First-principles data

crystal & symmetry & theory & shear modulus of elasticity [GPa] & tensile modulus [GPa] & experiment \\
\hline
Nb3Co2Si & No. 227 & r²SCAN & 61 & 166 & - \\
InSbTe4 & No. 12 & r2SCAN+rVV10 & 14 & 38 & - \\
potassium chloride (KCl) & - & r²SCAN & 10 & 26 & shear modulus = 9.4 GPa (295 K, Voigt-Reuss-Hill average of measured elastic constants), Young's modulus = 24.25 GPa (NaCl structure, polycrystal, 298 K, Voigt-Reuss-Hill average of single-crystal constants, from single-crystal elastic constants) \\
Mg2ScTaO6 & No. 146 & r²SCAN & 95 & 240 & - \\
Sc5O6 & No. 12 & r²SCAN & 106 & 262 & - \\
Y3Pd2Ag3 & No. 63 & r2SCAN+rVV10 & 29 & 79 & - \\
Ta2S3 & No. 11 & r²SCAN & 53 & 134 & - \\
Hf3As & C2/c & r²SCAN & 75 & 191 & - \\
BaLa3Te4 & No. 166 & r2SCAN+rVV10 & 24 & 62 & - \\
HfWSi & No. 62 & r²SCAN & 119 & 301 & - \\
BaSm2Se4 & No. 62 & r2SCAN+rVV10 & 27 & 68 & - \\
La6WO12 & No. 148 & PBEsol & 54 & 144 & - \\
β-strontium cyanamide & No. 166 & r2SCAN+rVV10 & 10 & 28 & - \\
Zn2FeInTi2(PO4)6 & R3 & r2SCAN+U & 51 & 136 & - \\
chalcopyrite silver gallium telluride & - & r²SCAN & 18 & 47 & - \\
Ba2PtSn6 & Amm2 & r2SCAN+rVV10 & 25 & 64 & - \\
MnAl15Sb12As4 & No. 160 & r2SCAN+rVV10 & 26 & 68 & - \\
Sr2OTe & P4/nmm & r2SCAN+rVV10 & 21 & 56 & - \\
Fe8Co2Ga & No. 12 & r²SCAN & 88 & 225 & - \\
CaMn5I12 & No. 12 & r2SCAN+U+rVV10 & 10 & 25 & - \\
Zr3SiO & Cmcm & r²SCAN & 93 & 234 & - \\
Ti4As3 & No. 220 & r²SCAN & 77 & 196 & - \\
Mn2FeGa3 & Cmce & r²SCAN & 70 & 173 & - \\
YCu2Al5 & No. 71 & r²SCAN & 66 & 163 & - \\
CaAu2Sn3 & No. 12 & r²SCAN & 19 & 51 & - \\
NiZnGa & Pnma & r²SCAN & 51 & 136 & - \\
Y3ZnN & No. 221 & r²SCAN & 66 & 158 & - \\
Co5Si3 & P63/mcm & r²SCAN & 88 & 229 & - \\
Pd7Se2 & No. 14 & PBEsol & 39 & 107 & - \\
CuBeGaSe3 & No. 9 & r²SCAN & 38 & 98 & - \\
Li2CoTi4O4(PO4)4 & No. 1 & r2SCAN+U & 64 & 160 & - \\
Sc2(SeO3)3 & P63/m & r2SCAN+rVV10 & 15 & 38 & - \\